Simulation summary

We ran r2SCAN on tetragonal SmZrSb (I4/mmm, #139) (remark: 4f moments left out) and found that its maximum atomic magnetic moment μ_max is 0.10 Bohr magnetons, its μ_0M_s is 0.05 T, its abs((N_↑ − N_↓)/(N_↑ + N_↓)) at EF is 28 % and its energy by which FM order is favored over the best competing order is 5 meV per magnetic atom. We ran PBEsol, Reuss's bound at 300 K on CsKSrWO5 (P4/nmm) and found that its Reuss-averaged bulk modulus at room temperature (PBEsol) is 49.1 GPa. We ran r2SCAN on rhombohedral VCrB4 (R3m, #160) and found that its maximum atomic magnetic moment μ_max is 0.73 Bohr magnetons, its μ_0M_s is 0.00 T, its abs((N_↑ − N_↓)/(N_↑ + N_↓)) at EF is 0.0 % and its energy by which FM order is favored over the best competing order is -22 meV per magnetic atom. When tetragonal Cu4TiS4 (I-42m, #121) is calculated with PBE, the formation energy from the elements is -0.62 eV per atom. When tetragonal Ca5Mn4O9 (I4/mmm, #139) is calculated with r²SCAN+U, the net magnetization is 0.00 Bohr magnetons per atom. When K2Si4O9 wadeite is calculated with r2SCAN, the formation energy from the elements is -2.86 eV per atom. Experimentally, K2Si4O9 (P-1) has a formation enthalpy of -4310 kJ/mol (298 K, thermochemical tables). We ran r²SCAN+U+rVV10 on ilmenite-type NaMnCl3 and found that its atomic volume is 22.9 Å³/atom. Experiment gives it a volume of 23.36 Å³/atom (diffraction). When tetragonal K2AgMgF6 (P4/mmm, #123) is calculated with r2SCAN, the formation energy from the elements is -2.78 eV per atom.